Computed values

[revPBE] MnO (P42/mmc) (remark: not the ground state): atomic volume = 12.2 Å³ per atom; vs observed: MnO (Fm-3m): volume = 10.98 Å³/atom (diffraction)
[rVV10] AlBAs2 (Amm2): atomic volume = 23.0 Å³ per atom
[PBEsol] ordered Mg0.25Zn0.75O (Amm2), -0.8% strain applied along the [010] axis: atomic volume = 11.8 Å³ per atom
[PBEsol] In2AlAs3 (P-3m1): atomic volume = 21.1 Å³ per atom
[RPBE] tetragonal GeO2, (001)-plane biaxial strain: -3%: atomic volume = 9.8 Å³ per atom; vs observed: unstrained GeO2 (P42/mnm): volume = 9.26 Å³/atom (diffraction)
[PBE] YTaAg2Cu8 (R3m), -1% biaxial strain in the (0001) plane: atomic volume = 14.4 Å³ per atom
[WC] WO3 (Pm-3m): atomic volume = 13.8 Å³ per atom; vs observed: WO3 (P21/c): volume = 13.24 Å³/atom (diffraction)
[rVV10] ZrPtAs2Br2 (Pm): atomic volume = 24.0 Å³ per atom
[SevenNet-l3i5 (machine-learned potential)] Nb3W3PtAl (R3): atomic volume = 16.7 Å³ per atom
[Stillinger-Weber (force field)] ZnCdSeTe (Pmm2): atomic volume = 28.0 Å³ per atom
[PBEsol] stannite Cu2ZnSnSe4: atomic volume = 22.7 Å³ per atom; vs observed: volume = 22.93 Å³/atom (diffraction)
[PET-MAD-S 1.6 (machine-learned potential)] CdPbAs2 (P-4m2), 8 GPa: atomic volume = 26.5 Å³ per atom
[PBE] Na2SnCl6 (Fm-3m): atomic volume = 27.8 Å³ per atom
[PET-OMat-S+D3(BJ) (machine-learned potential)] Sc2Se3 (R-3m): atomic volume = 23.5 Å³ per atom
[r²SCAN] NiCu2 (Fm-3m): atomic volume = 13.2 Å³ per atom
[rSCAN] Fe (Fm-3m) (remark: doubtful): atomic volume = 10.0 Å³ per atom; vs observed: volume = 11.58 Å³/atom (diffraction)
[Stillinger-Weber (force field)] ordered HgS0.5Te0.5 (P3m1): atomic volume = 29.0 Å³ per atom
[optB88-vdW] CaPbTe2 (P4/mmm), (001)-plane biaxial strain: +0.8%: atomic volume = 35.0 Å³ per atom
[PBEsol] CoWP (Pnma), +3% strain applied along the [010] axis: atomic volume = 12.0 Å³ per atom
[PET-OMat-S (machine-learned potential)] ZnGeN2 (R3m), 5 GPa: atomic volume = 11.6 Å³ per atom; vs observed: ZnGeN2 (Pna21) at ambient pressure: volume = 11.40 Å³/atom (diffraction)
[bond-order (force field)] ordered Cd0.5Zn0.5Te (P3m1), +0.8% strain applied along the [1-100] axis: atomic volume = 30.8 Å³ per atom
[PET-OMAD-S (machine-learned potential)] wurtzite InN (P63mc): atomic volume = 15.5 Å³ per atom; vs observed: volume = 15.39 Å³/atom (diffraction)
[PBEsol] ordered Ta0.4Nb0.6N (C2/m): atomic volume = 10.5 Å³ per atom
[PBEsol] YSc2GaN4 (Cm), 8 GPa: atomic volume = 11.2 Å³ per atom
[PBEsol] HfTaMoC3 (P-3m1), -0.75% strain applied along the [11-20] axis: atomic volume = 11.1 Å³ per atom
[SevenNet-l3i5 (machine-learned potential)] TiV2MoN4 (P3m1), P3m1 atomic arrangement with 4% mixed pairs: atomic volume = 9.5 Å³ per atom
[PBE] Au4In3Sn (Pmm2), -2.4% strain applied along the [001] axis: atomic volume = 22.0 Å³ per atom
[MACE-MPA-0 (machine-learned potential)] CdZn5O6 (Cm): atomic volume = 13.1 Å³ per atom
[PET-OMat-S (machine-learned potential)] TaGe (F-43m): atomic volume = 24.9 Å³ per atom
[LDA] ordered Ba0.5Sr0.5HfO3 (P4/mmm): atomic volume = 13.7 Å³ per atom
[r²SCAN] InF3 (P-3m1): atomic volume = 12.8 Å³ per atom; vs observed: InF3 (R-3c): volume = 15.19 Å³/atom (diffraction)
[PET-OMAD-S+D3(BJ) (machine-learned potential)] La3Ti2N3O4 (I-4m2): atomic volume = 12.9 Å³ per atom